First-principles data

Task: estimate the PBEsol+DMFT result for cubic NbGaO₄ (F4̄3m) (uniaxially strained by +1.5% along [110], zero transverse strain).
Answer: computed band gap 6.26 eV

Q: What does r²SCAN give for hexagonal Ca₃BPO₃ (P6₃/mmc)?
A: The computed band gap is 2.98 eV.

Q: What does WC give for Ga3AlN3P (R3m) (+2% biaxial strain in the (0001) plane)?
A: The computed band gap is 0.36 eV.

Task: estimate the PBEsol+D3 result for tetragonal AuK₅O₂S (P4/mmm).
Answer: computed band gap 1.59 eV

Q: What does CAM-B3LYP give for rhombohedral HgO (R3m)?
A: The computed band gap is 1.85 eV.
Experimentally, HgO (Pnma) has a band gap of 2.19 eV (powder, photoconductivity).

Q: What does evGW@r2SCAN give for monoclinic Ge₂BiSbSe₅ (Cm) (-0.5% uniaxial strain parallel to [100])?
A: The computed band gap is 0.25 eV.

Task: estimate the SCAN result for rhombohedral Sc₄Te₃ (R3̄m).
Answer: computed band gap 0.00 eV

Task: estimate the B3PW91 result for SrHfIrAl (F-43m).
Answer: computed band gap 1.60 eV

Q: What does HSEsol give for trigonal MoNbS₃Se (P3m1) (+1.5% uniaxial strain parallel to [112̄0])?
A: The computed band gap is 0.00 eV.

Q: What does HISS give for VRu2Zn (Fm-3m) (at 10 GPa)?
A: The computed band gap is 0.00 eV.

Q: What does HSE06 give for La7Zn (Fm-3m)?
A: The computed band gap is 0.00 eV.

Q: What does HSE06 give for V4MoAl (P4/mmm) (at 4 GPa)?
A: The computed band gap is 0.00 eV.

Task: estimate the r2SCAN+D3(BJ) result for orthorhombic CuGeO₃ (Pmma) (-1.5% uniaxial strain parallel to [010]) (remark: not the ground state).
Answer: computed band gap 1.00 eV
When unstrained CuGeO3 (orthorhombic chain germanate, Pmma) is measured, the band gap is 3.5 eV (optical absorption).

Task: estimate the evGW@r2SCAN result for Rb4KH5 (R-3m).
Answer: computed band gap 6.42 eV

Q: What does HISS give for tetragonal Sc₂Ba₂P₂O (I4/mmm)?
A: The computed band gap is 0.00 eV.

Task: estimate the r²SCAN result for cubic MoTa₃ (Fm3̄m).
Answer: computed band gap 0.00 eV

Task: estimate the r2SCANh result for monoclinic CdAg₂SiSSe₃ (Cm).
Answer: computed band gap 1.50 eV

Task: estimate the evGW0@PBEsol result for orthorhombic Hg₃BeS₂Se₂ (Fmm2).
Answer: computed band gap 0.75 eV

Q: What does HISS give for monoclinic Ag₂RbFrTe₂ (C2/m)?
A: The computed band gap is 1.53 eV.

Q: What does HISS give for orthorhombic LiNaK₂SSe (Pmm2)?
A: The computed band gap is 3.93 eV.

Q: What does PBEsol give for orthorhombic Zn₃CdMgTe₅ (Imm2)?
A: The computed band gap is 1.20 eV.

Task: estimate the HSE06 result for Ga5N4Sb (I-4m2).
Answer: computed band gap 0.00 eV

Task: estimate the r²SCAN result for SrCaCl2 (R-3m).
Answer: computed band gap 0.00 eV

Task: estimate the TPSS result for rhombohedral Ta₂CAs (R3m).
Answer: computed band gap 0.00 eV

Q: What does HSE06 give for monoclinic Bi₂MgO₆ (C2/m)?
A: The computed band gap is 1.63 eV.
In experiments on Bi2MgO6 (P42/mnm), the band gap is 1.8 eV (powder, optical band gap).

Q: What does r2SCAN+D3(BJ) give for NaICl2 (P63/mmc)?
A: The computed band gap is 1.48 eV.

Task: estimate the r²SCAN result for tetragonal Ga₇P₂As₂Sb₃ (I4̄m2) (lattice fixed to that of In₇P₂As₂Sb₃).
Answer: computed band gap 0.00 eV

Task: estimate the LDA result for orthorhombic CdPd₅ (Cmmm).
Answer: computed band gap 0.00 eV

Q: What does HSE06 give for orthorhombic CdLiFrTeSe (C222₁)?
A: The computed band gap is 2.32 eV.

Task: estimate the MN15 result for hexagonal RhKO₂ (P6₃/mmc).
Answer: computed band gap 5.29 eV

Q: What does LDA give for 2H-YCuO2 (P63/mmc)?
A: The computed band gap is 2.69 eV.
Experiment gives YCuO2 (phase not stated) an optical gap of 3.5 eV.

Task: estimate the HSE06 result for CsRbPdS2 (Imm2).
Answer: computed band gap 2.22 eV